Calculations on In2SeS [Cm] (-1% strain applied along the [010] axis) with PBEsol on HSE06 bands + SOC yield an orientation-averaged electron mobility at room temperature of 158.0 cm²/(V s), an electron mobility along the stress direction at room temperature of 116.5 cm²/(V s), a mean electron mobility transverse to the applied stress at room temperature of 178.7 cm²/(V s), a one-third of the trace of the hole mobility tensor at room temperature of 99.30 cm²/(V s), a 300 K mobility of holes in the loading direction of 84.82 cm²/(V s) and a μp (⊥ stress, avg., 300 K) of 106.5 cm²/(V s).
Calculations on Nb4VW3Al4 [P2/m] with MACE-MPA-0 (machine-learned potential) yield a V/N of 16.5 Å^3/atom.
Calculations on Rb2AuH5 [I4mm] (+1.2% biaxial strain in the (001) plane) with HSE06 yield a V/N of 20.5 Å^3/atom.
Calculations on ScLaYAg [P4mm] with PBEsol yield a density of 6.148 g cm⁻³, a mean nearest-neighbour (NN) spacing of 3.089 Å, a lattice parameter along the a axis of 3.529 Å, a unit-cell parameter c of 8.254 Å and an average distance from the Sc site to its 13 nearest neighbors of 3.292 Å.
Calculations on CGeSi8 [R3m] with PET-MAD-S 1.6 (machine-learned potential) yield a min. optical phonon freq. at Γ (imag. as negative) of 73.61 cm⁻¹.
With LDA, we obtain for Sc2InTe2S2 [C2/m] (remark: doubtful: it includes the strain energy of another functional's geometry) a formation energy from the elements of -1.24 eV atom⁻¹.
With PET-MAD-S 1.6 (machine-learned potential), we obtain for chalcopyrite CuGaSe2 [I-42d] a V/N of 21.9 Å^3/atom. In the lab, CuGaSe2 (I-42d) shows a volume of 21.76 Å³/atom (293 K, diffraction).
With mBEEF, we obtain for YNiLiSi2 [I-4m2] a V/N of 15.4 Å^3/atom.
Calculations on MgYSc2O [P4/mmm] with HSE06 yield a calculated bandgap of 0.00 eV.
With r2SCAN, we obtain for cesium hexafluoroosmate(V) [R-3m] a formation energy from the elements of -2.43 eV atom⁻¹.
With BEEF-vdW, we obtain for Mo2Sn3Pb [Fmm2] a D(E) averaged from about 0.2 eV below to about 0.2 eV above EF of 0.536 states/eV per atom.
Calculations on Hf2AlC [R3m] with PBEsol yield a min. optical phonon freq. at Γ (imag. as negative) of 140.2 cm⁻¹.